Calculated properties

ZrNb3C3 [R3m], at 1.5 GPa
functional: DFT-HSE06
cell volume per atom: 12.7 Å^3/atom

BaCa2As2 [P-3m1]
functional: DFT-PBEsol
cell volume per atom: 31.9 Å^3/atom

HfZrSn2S8 [Cm]
functional: PET-OMat-S+D3(BJ) (machine-learned potential)
cell volume per atom: 22.3 Å^3/atom

BaAg3Ge [I4mm]
functional: HISS
cell volume per atom: 24.4 Å^3/atom

NaLuO2 [P63/mmc], +1% uniaxial strain along [1-100]
functional: DFT-r2SCAN
cell volume per atom: 13.3 Å^3/atom

LaCuAl6 [P4/mmm]
functional: DFT-r2SCAN
cell volume per atom: 19.2 Å^3/atom

spinel Zr3N4
functional: PET-OMat-S+D3(BJ) (machine-learned potential)
cell volume per atom: 13.5 Å^3/atom
experiment: Zr3N4 (I-43d): volume = 10.94 Å³/atom (diffraction)

Ce2N2Se [P-3m1], -3% isotropic strain within the (0001) plane
functional: DFT-PBEsol
cell volume per atom: 17.4 Å^3/atom

ZrPt2S6 [C2/m]
functional: r2SCAN+D3(BJ)
cell volume per atom: 20.5 Å^3/atom

LaTiNO2 [I212121]
functional: rVV10
cell volume per atom: 12.7 Å^3/atom

Y2In3Ga3N8 [P3m1]
functional: DFT-r2SCAN
cell volume per atom: 14.6 Å^3/atom

Nb3Mo3AlSn [R3]
functional: DFT-PBEsol
cell volume per atom: 16.5 Å^3/atom